{"compound": "NaAsSe2", "space_group": "Cc", "method": "r2SCAN+rVV10", "atomic volume [A^3/atom]": 25.7, "experiment": "NaAsSe2 (Pc): volume = 25.47 Å³/atom (100 K, diffraction)"}
{"compound": "Na2Be3S4", "space_group": "P-4m2", "method": "r2SCAN", "formation energy per atom [eV per atom]": -1.15}
{"compound": "LiGe2N3", "space_group": "Cmc21", "method": "r2SCAN", "ionisation energy of a hydrogen-like donor [meV]": 58.03, "donor Bohr radius [Å]": 13.6, "static dielectric constant for point-charge screening": 9.1}
{"compound": "palladium (111) held at 0 °C", "method": "RPBE", "lowest ΔE for place exchange with the second layer [eV]": 0.00, "CO adsorption energy E_ads [eV]": -1.64}
{"compound": "Al2Nb2Re2O15", "space_group": "R-3m", "method": "r2SCAN", "formation energy per atom [eV per atom]": -2.43}
{"compound": "YRhAs", "space_group": "Pnma", "system": "(101) surface", "method": "r2SCAN", "E_surf [J m⁻²]": 1.02}
{"compound": "BaSc2Rh4", "space_group": "P4/mmm", "method": "r2SCAN", "atomic volume [A^3/atom]": 20.7}
{"compound": "CdAl2Se4", "space_group": "I-42m", "method": "HSE06+D3", "theoretical band gap [eV]": 2.86, "experiment": "CdAl2Se4 (I-4): band gap = 3.08 eV (13 K, optical energy gap)"}
{"compound": "Y2O2(SeO3)", "space_group": "P2_1/m", "system": "(001)-oriented surface", "method": "band alignment in G0W0 (on r2SCAN's bands)", "ionization energy (G0W0) [eV]": 7.68, "depth of the G0W0 conduction band minimum below the vacuum level at the most stable surface [eV]": 1.34}
{"compound": "BaZnBr4", "space_group": "I41/a", "method": "a fit to the RPA's screening (on r2SCAN's bands)", "inverse screening radius [Å⁻¹]": 1.20}
{"compound": "AcAlO3", "space_group": "Pm-3m", "system": "ion: Cu, by: interstitial", "method": "the learned potential PET-MAD (on structures that it relaxed and DFT didn't)", "migration energy of interstitial copper from a machine-learned potential [eV]": 0.51, "3D migration barrier of interstitial Cu (machine-learning potential) [eV]": 0.51}
{"compound": "Hg2Zr5N4", "space_group": "R-3m", "method": "r2SCAN, with faces that a learned potential relaxed and DFT didn't", "formation energy of a 5 nm nanoparticle from MLIP-relaxed slabs (no DFT relaxation) [eV per atom]": -1.248}
{"compound": "ScCu2GeSi", "space_group": "P4/nmm", "system": "compare: mixture", "method": "PBEsol against the same mixture", "formation energy with respect to competing phases (PBEsol) [meV atom⁻¹]": 27}
{"compound": "ZnTe, doped with 10^19.8 cm⁻³ P, grown at 1000 °C with anion share 0.6", "method": "VASP (PBEsol with hybrid band edges)", "log10 p (cm^-3)": 19.79, "acceptor energy level [eV]": 0.0447, "log10 of the number of compensating elementary charges per cm³": 18, "chemical potential excess over saturation [eV]": 0.378}
{"compound": "Li2MgO2", "space_group": "I2_12_12_1", "method": "r2SCAN", "atomic volume [A^3/atom]": 9.9}
{"compound": "Li2HgO2", "space_group": "I4/mmm", "method": "r2SCAN+rVV10", "total magnetic moment per atom [μB per atom]": 0.00}
{"compound": "Na4MgMo3O12", "space_group": "Ia-3", "system": "Na self-interstitial", "method": "r2SCAN", "Eb of one added Na atom [eV]": -0.07, "intercalation voltage for one added Na atom [V]": -0.07, "effective volume of one added sodium atom [Å^3]": 7.3, "net cell magnetic moment change ΔM for one added Na atom [Bohr magnetons]": 1, "onset potential for sodium insertion [V]": -0.07}
{"compound": "BaLa2Cu6", "space_group": "P6/mmm", "method": "r2SCAN", "density [g/cm^3]": 6.70, "signed distance to the hull of all other phases (positive above) [meV atom⁻¹]": 26, "atomization energy per atom [eV per atom]": 3.82, "N(EF) [per eV per atom]": 0.58}
{"compound": "Y2Tc", "space_group": "I4/mcm", "system": "(110)-oriented surface", "method": "PBE", "remark": "perhaps lowered by a distortion", "E_surf [J m⁻²]": 0.99}
{"compound": "LuSbO4", "space_group": "Cmmm", "method": "r2SCAN+rVV10", "atomic volume [A^3/atom]": 12.7}
{"compound": "sample of GaP grown at 600 °C (anion share 0.7) with 10^15.4 Be and 10^18 N dopant atoms per cubic centimeter", "method": "VASP (PBEsol)", "log10 p (cm^-3)": 15.40, "chemical potential excess over saturation [eV]": 0.637}
{"compound": "CaSbO2I", "space_group": "Cmmm", "method": "r2SCAN", "formation energy per atom [eV per atom]": -2.00}
{"compound": "GaAs, doped with 10^18.1 cm⁻³ Zn, grown at 600 °C with anion share 0.5", "method": "VASP (PBEsol with hybrid band edges)", "log10 p (cm^-3)": 18.04, "log10 of the number of compensating elementary charges per cm³": 13.02, "chemical potential excess over saturation [eV]": -0.477}
{"compound": "Pa3Sb4", "space_group": "I-43d", "method": "PBE", "formation energy per atom [eV per atom]": -0.54}